DFT results

Within r2SCANh, monoclinic Pb3Be3S2Se4 [Cm] is found to have a calculated smallest direct gap of 2.136 eV. α-NbO2 [I41/a] (+1% biaxial strain in the (001) plane, other dimensions held) was studied in HSE06 hybrid DFT, where its mean distance to the nearest neighbour equals 1.955 Å, its shortest distance from Nb to its first shell of neighbours equals 1.920 Å and its longest distance from Nb to its first shell of neighbours equals 2.179 Å. cubic CsKUBr6 [F-43m] was studied in r2SCAN meta-GGA, where its largest spin moment on one atom equals 2.135 μB. Within PET-OMAD-S (machine-learned potential), Ge9Sn [I-4] is found to have a shear modulus (Hill average) of 34.89 GPa, a Young's modulus (Hill average) of 87.59 GPa, an elastic constant C11 of 99.25 GPa, an elastic constant C12 of 36.36 GPa, an elastic constant C13 of 43.01 GPa and an elastic constant C33 of 93.33 GPa. rhombohedral MgZn4SSe4 [R3m] (under biaxial strain of -1.5% in the (10-10) plane) was studied in r2SCAN meta-GGA, where its hole mass (harmonic mean over directions) equals 0.392 m_e, its energy relative to the unstrained cell equals 3.878 meV/atom and its mean in-plane stress, positive in tension equals -1.744 GPa. tetragonal BiSbOS2 [P4/nmm] was studied in MACE-MPA-0+D3(BJ) (machine-learned potential), where its lowest optical phonon at the zone centre (negative if imaginary) equals -61.89 cm⁻¹. orthorhombic C2H6Br5SeTa [Cmc21] was studied in r2SCAN+D3(BJ), where its calculated smallest direct gap equals 2.262 eV. Within DFT (PBEsol), trigonal B3NP2 [P3m1] is found to have a formation energy of -0.31 eV/atom. Pb2ZnS3 [I4/mmm] was studied in MACE-MPA-0 (machine-learned potential), where its elastic constant C11 equals 55.45 GPa, its elastic constant C12 equals 27.12 GPa, its elastic constant C13 equals 3.11 GPa, its elastic constant C33 equals 25.40 GPa and its elastic constant C44 equals -3.67 GPa. Within r2SCAN meta-GGA, ZnS [P63mc] (+2.25% uniaxial strain along [1-100], other dimensions held) is found to have a mean electron effective mass of 0.19 m_e. In the lab, unstrained ZnS (F-43m) shows an electron mass of 0.2 m_e (infrared cyclotron resonance in pulsed fields). Within DFT (PBEsol), orthorhombic Co5Fe3 [Cmmm] (remark: doubtful) is found to have a density of states within about 0.2 eV of the Fermi level of 1.001 states/eV per atom and a largest spin moment on one atom of 2.651 μB. tetragonal Cd2ScPd3 [P4/mmm] (fixed Mg2ScPd3 cell) was studied in M06-SX, where its density of states within about 0.2 eV of the Fermi level equals 0.295 states/eV per atom. monoclinic CaNbVO6 [Cm] (sheared by +3% between the [010] and [100] axes) was studied in r2SCAN meta-GGA (remark: doubtful), where its mean electron effective mass equals 2.54 m_e. Within HSE06+D3, ε-InSe (+3.6% strain along [11-20], no Poisson relaxation) is found to have a calculated band gap of 0.92 eV. When unstrained InSe (P-6m2) is measured, the band gap is 1.31 eV (4 K, near-band-edge photoluminescence peak). Within r2SCAN-L, PrRuSi [P4/nmm] (on the lattice of PrNiSi) (remark: 4f moments left out) is found to have a density of states within about 0.2 eV of the Fermi level of 0.793 states/eV per atom and a largest spin moment on one atom of 0.008 μB. Experiment gives unstrained PrRuSi (P4/nmm) an ordered moment of 2.67 μB (for Pr, by neutron diffraction). Within PET-OMat-S (machine-learned potential), ScCo2Al5 [I4/mmm] is found to have a formation energy of -0.50 eV/atom. cubic Ir2Si [Fm-3m] was studied in DFT (PBEsol), where its density of states within about 0.2 eV of the Fermi level equals 0.832 states/eV per atom, its mean Fermi velocity equals 6.484 10⁵ m/s, its shear modulus (Hill average) equals 73.00 GPa, its Young's modulus (Hill average) equals 201.4 GPa, its Poisson's ratio (Hill average) equals 0.379 and its longitudinal speed of sound in a polycrystal equals 4.906 km/s. cubic Cs2NpCl6 [Fm-3m] was studied in r2SCAN meta-GGA, where its largest spin moment on one atom equals 2.860 μB. monoclinic BiAlO3 [P21/m] was studied in WC (remark: doubtful: it includes the strain energy of another functional's geometry), where its formation energy equals -2.11 eV/atom. Within HSEsol, trigonal CsK5P2 [P3m1] is found to have a calculated smallest direct gap of 0.929 eV. tetragonal TaO [I-4m2] was studied in DFT (PBEsol), where its density of states within about 0.4 eV of the Fermi level equals 0.606 states/eV per atom. Mg2C [Fm-3m] (-1.5% biaxial strain in the (001) plane) was studied in PET-MAD-S 1.6 (machine-learned potential), where its energy relative to the unstrained cell equals 5.333 meV/atom and its mean in-plane stress, positive in tension equals -4.353 GPa. Within SevenNet-0 (machine-learned potential), orthorhombic HfZrV6N8 [Fmmm] (remark: without LO-TO splitting) is found to have a highest zone-center phonon frequency of 620 cm-1. rhombohedral CuAl4MnSe8 [R3m] was studied in PET-OMat-S (machine-learned potential) (remark: without LO-TO splitting), where its highest zone-center phonon frequency equals 367 cm-1. trigonal RbLiHfF6 [P312] was studied in PET-MAD-S 1.6 (machine-learned potential), where its formation energy equals -3.70 eV/atom. MoCr4Al [F-43m] was studied in DFT (PBEsol) (remark: without LO-TO splitting), where its highest zone-center phonon frequency equals 427 cm-1. Ru4Al5Ge [Cmmm] was studied in PBEsol+SOC (remark: doubtful: it includes the strain energy of another functional's geometry), where its formation energy equals -0.60 eV/atom. Within LAK, Sn3Si2 [Imma] (remark: doubtful: so small a gap may close between the k-points) is found to have a calculated band gap of 0.06 eV. monoclinic Ni2CuAuTe8 [C2/m] was studied in rev-vdW-DF2, where its formation energy equals -0.13 eV/atom. ScBiGa2O6 [P-3] was studied in MACE-MPA-0 (machine-learned potential), where its lowest optical phonon at the zone centre (negative if imaginary) equals 60.31 cm⁻¹. tetragonal AgIn5 [I4/mcm] (under 2 GPa) was studied in HSE06 hybrid DFT, where its density of states within about 0.4 eV of the Fermi level equals 0.312 states/eV per atom. Within HSE06 hybrid DFT, monoclinic InGaAlSb3 [Cm] (+3% strain along [001], no Poisson relaxation) (remark: without LO-TO splitting) is found to have a highest zone-center phonon frequency of 304 cm-1.